First-principles data

1. WHf₂Si₆ (C222): rMS-RPBEl volume per atom 15.0 A^3/atom
2. ordered Ba₀.₂₅Ca₀.₇₅S (Cmmm): DFT-r2SCAN volume per atom 25.6 A^3/atom
3. AlNb₂SiGe (Imm2): optPBE-vdW volume per atom 16.4 A^3/atom
4. zinc-blende InSb (F-43m), +2.4% uniaxial strain along [001]: DFT-r2SCAN volume per atom 35.5 A^3/atom [experimental value: unstrained InSb (F-43m): volume 33.85 Å³/atom (diffraction)]
5. ScTiP2 (R-3m): DFT-r2SCAN volume per atom 17.0 A^3/atom
6. Tl₃KF₄ (Pm): DFT-PBEsol volume per atom 20.6 A^3/atom
7. ZnRhSr (Imma): optB86b-vdW volume per atom 19.5 A^3/atom
8. In₂Zn (I4/mcm): DFT-PBEsol volume per atom 21.6 A^3/atom
9. bismuth arsenate (I4₁/a): rev-vdW-DF2 volume per atom 12.9 A^3/atom [experimental value: volume 12.58 Å³/atom (diffraction)]
10. Co₇Mn (Fm3̄m): TM volume per atom 10.9 A^3/atom
11. AlZnV₄N₂ (P6̄m2): DFT-PBEsol volume per atom 11.4 A^3/atom
12. In₂Pd₂Co (P3m1): DFT-r2SCAN (remark: doubtful) volume per atom 18.2 A^3/atom
13. Ti2FeIr2PtAl2 (P-4m2): DFT-r2SCAN volume per atom 14.0 A^3/atom
14. PtMgAs (F4̄3m): N12 volume per atom 18.2 A^3/atom
15. RbP₃ (I4/mcm): r2SCAN+D3(BJ)-ATM volume per atom 32.6 A^3/atom
16. P₂O₂Se (I4/mmm): BEEF-vdW volume per atom 13.1 A^3/atom
17. NiZnTa (P6₃/mmc): DFT-PBEsol volume per atom 13.7 A^3/atom
18. Nb₄Ta₃ (I4/mmm), -2.4% equibiaxial strain in (001): WC volume per atom 17.3 A^3/atom
19. Al₂Ti₃ (R3̄m): DFT (LDA) (remark: doubtful) volume per atom 15.6 A^3/atom
20. ZnHg3Se4 (Amm2): AM05 volume per atom 29.0 A^3/atom
21. Al₂Bi₂BaO₇ (R32): MACE-MPA-0 (machine-learned potential) volume per atom 18.7 A^3/atom
22. ordered Hg₀.₄Cd₀.₆S₀.₄Te₀.₆ (Imm2): DFT-HSE06 volume per atom 31.2 A^3/atom
23. TaNbP2 (Pmm2), +1.5% biaxial strain in the (010) plane: optPBE-vdW volume per atom 16.5 A^3/atom
24. VP4 (C2/c), -0.8% biaxial strain in the (100) plane: PET-OMat-S (machine-learned potential) volume per atom 15.6 A^3/atom
25. ordered ThNI₀.₇₅Br₀.₂₅ (I4mm): DFT-r2SCAN volume per atom 26.8 A^3/atom
26. orthorhombic silicon disulfide: HSE06+D3 volume per atom 26.1 A^3/atom [experimental value: volume 24.96 Å³/atom (diffraction)]
27. Na2SrO2 (P-3m1): DFT-PBEsol volume per atom 15.0 A^3/atom
28. Ag₂BeSiS₄ (I4̄2m): DFT (LDA) volume per atom 18.1 A^3/atom
29. Lu₂BaO₄ (Fd3̄m): AM05 volume per atom 16.7 A^3/atom
30. Li2O (Fm-3m): DFT (LDA) volume per atom 7.5 A^3/atom [experimental value: volume 8.19 Å³/atom (diffraction)]
31. AuRu₂Y₃ (P4/mmm), +1.5% [100] uniaxial strain: PET-OMAD-S (machine-learned potential) volume per atom 20.2 A^3/atom
32. antimony telluride (P3̄m1): optB88-vdW volume per atom 35.0 A^3/atom [experimental value: Sb2Te3 (R-3m): volume 31.97 Å³/atom (302 K, diffraction)]